Computed values

Q: What does PET-OMat-S (machine-learned potential) give for InAlB2Sb4 (Cm)?
A: The V/N is 25.3 A^3/atom.

Task: estimate the GGA-PBEsol result for Ta2AsP (010) (Imm2, no. 44) (6.8 Å film).
Answer: density of states N(E) averaged over approximately E_F ± 0.2 eV 0.528 states/eV per atom

Q: What does GGA-PBEsol give for HfMoN2 (11-20) (P-6m2, no. 187) (4.5 Å film)?
A: The nearest-neighbor distance averaged over all atoms is 2.035 Å, the distance between the top and bottom atomic planes of the slab is 2.998 Å and the minimum nearest-neighbour distance is 2.013 Å.

Task: estimate the PET-OMAD-S+D3(BJ) (machine-learned potential) result for BiSbSe2Te (R3m, no. 160).
Answer: V/N 27.2 A^3/atom

Task: estimate the GGA-PBE result for V2MoWO8 (P1, no. 1).
Answer: average distance from Mo to its 7 nearest neighbors 2.076 Å

Q: What does GGA-PBEsol give for In substituting for Cd in Cd2SnO4 (Pbam) (1 in 8)?
A: The cell length a is 5.583 Å, the unit-cell parameter b is 9.997 Å, the unit-cell edge length c is 3.218 Å, the avg. dopant–NN distance (6 neighbors) is 2.255 Å and the per-atom volume change ΔV/V_0 is 0.704 %.

Task: estimate the TPSS result for PdAu (R-3m, no. 166) (remark: doubtful).
Answer: density of states N(E) averaged over approximately E_F ± 0.4 eV 0.651 states/eV per atom

Task: estimate the MACE-MPA-0 (machine-learned potential) result for CoAgCu (010) (P21/m, no. 11) (4.0 Å film).
Answer: specific surface energy 1.26 J m-2

Q: What does r²SCAN give for a neutral O vacancy (next to 4 Mg and 2 Zn) in Mg5ZnO6 (C2/m) (24-atom cell)?
A: The mean radial displacement of the defect's first coordination shell (positive outward) is -0.035 Å and the maximum host-atom displacement Δr_max is 0.373 Å.

Q: What does LDA give for a neutral Si-site vacancy (site 2 of 2) in Pd6Si2Ge (P3, no. 143) (27-atom cell)?
A: The density of states N(E) averaged over approximately E_F ± 0.4 eV is 0.352 states/eV per atom.

Q: What does HSE give for In3PAsSb (11-20) (P3m1, no. 156) (8.7 Å film)?
A: The theoretical lowest direct bandgap is 1.547 eV.

Experimentally, bulk HgTe (F-43m) has a band gap of 0.0 eV (300 K).
Q: What does r²SCAN give for wurtzite mercuric telluride (10-10) (12.0 Å film)?
A: The theoretical bandgap is 0.62 eV.

Task: estimate the optB86b-vdW result for LiAsSe2 (110) (C2/m, no. 12) (16.3 Å film).
Answer: electron affinity (EA) 4.87 eV

Task: estimate the HSE03 result for a (110)-oriented film of ZnCdO2 (about 9 Å thick ({100} on the underlying cubic axes), with Ca for the outermost Cd).
Answer: theoretical lowest direct bandgap 2.435 eV

Q: What does GGA-PBEsol give for WMo (100) (C2/m, no. 12) (8.9 Å film)?
A: The work function Φ is 4.80 eV.

Task: estimate the PBE+D3(BJ) result for In3Se2S (Cm).
Answer: average layer-to-layer distance 8.235 Å

Q: What does PET-OMAD-S (machine-learned potential) give for Cs on the Ba site in HgBa2CuO4 (P4/mmm, no. 123) (1 in 8)?
A: The substitutional energy is 3.20 eV.

Q: What does GGA-PBE give for vanadium on the Zr site in ZrO2 (zirconium dioxide) (P42/nmc, no. 137) (1 in 8)?
A: The cell length a is 3.613 Å, the unit-cell edge length c is 5.185 Å, the avg. dopant–NN distance (4 neighbors) is 1.861 Å and the per-atom volume change ΔV/V_0 is -2.329 %.

Measurements on the (001) surface of TiC (Fm-3m) find a work function of 3.8 eV ((001) face, experiment quoted from Oshima et al.).
Task: estimate the GGA-PBEsol result for B1 titanium monocarbide (001) (4.3 Å film).
Answer: work function Φ 3.90 eV

Q: What does HSE03 give for Sc9AlIn2N12 (C2/m, no. 12)?
A: The theoretical bandgap is 1.49 eV.

Experiment gives GaAs (zinc blende, F-43m) an ionisation energy of 5.5 eV (single crystal, (110) face, cleaved in UHV).
Task: estimate the HSE result for SC16 gallium(III) arsenide (110) (9.7 Å film).
Answer: valence band maximum below the vacuum level 4.99 eV

Task: estimate the PET-OMAD-S (machine-learned potential) result for the (10-10) surface of TaNbC2 (R-3m) (5.5 Å film).
Answer: specific surface energy 3.57 J m-2

Task: estimate the LDA result for Mn on the Zn site (site 2 of 2) in MgHg3Zn2O6 (P3m1, no. 156) (1 in 6) (remark: doubtful: the moment doesn't fit the electron count, so bands are partly filled on this k-mesh).
Answer: total spin moment per cell 4 μ_B and maximum local spin moment 3.658 μ_B

Q: What does GGA-PBE give for the (11-20) surface of Ti2N (R-3m) (7.5 Å film)?
A: The density of states N(E) averaged over approximately E_F ± 0.2 eV is 0.980 states/eV per atom.